Calculated properties

- Cr3Rh13 [Amm2], at 4 GPa: r2SCAN (remark: doubtful) atomic volume 13.4 Å3/atom
- CaAg2Se4 [I41/a]: PBEsol atomic volume 23.9 Å3/atom
- YCr3Ga2 [P6/mmm]: PBE atomic volume 16.9 Å3/atom
- AgW [Pm-3m], at 6 GPa: r2SCAN atomic volume 15.9 Å3/atom
- NiBa3O4 [R-3c]: rigid-ion Morse (force field) atomic volume 18.9 Å3/atom
- IrRu [P-3m1], -3% biaxial strain in the (0001) plane: MACE-MPA-0 (machine-learned potential) atomic volume 13.6 Å3/atom
- Mn2B [I4/mcm], +3% biaxial strain in the (001) plane: MACE-MPA-0 (machine-learned potential) atomic volume 9.2 Å3/atom; vs measured: unstrained Mn2B (I4/mcm): volume = 9.29 Å³/atom (diffraction)
- C7H9NO6S [P-1], at 1.5 GPa: rVV10 atomic volume 8.9 Å3/atom; vs measured: C7H9NO6S (P-1) at ambient pressure: volume = 9.66 Å³/atom (293 K, diffraction)
- AlAg2 [Pmmn], -1% biaxial strain in the (001) plane: LDA atomic volume 15.5 Å3/atom
- ordered Hf0.25Ti0.25Zr0.5Se2 [C2]: rev-vdW-DF2 atomic volume 24.2 Å3/atom
- Ni5AuPt4 [P4/mmm], no spin: PBEsol atomic volume 12.9 Å3/atom
- Co3WSi4 [R3]: GFN1-xTB (tight binding) atomic volume 13.0 Å3/atom
- NiIrMo [P21/m], -1.5% biaxial strain in the (001) plane: HSE06 atomic volume 13.0 Å3/atom
- monoclinic ScOF [P21/c]: PBEsol atomic volume 11.3 Å3/atom; vs measured: volume = 11.46 Å³/atom (diffraction)
- Mn3Fe2Pt [P3m1]: r2SCAN (remark: not the ground state) atomic volume 14.2 Å3/atom
- C18H12Br4 [P-1], +2.4% biaxial strain in the (001) plane: r2SCAN+D3(BJ) atomic volume 13.1 Å3/atom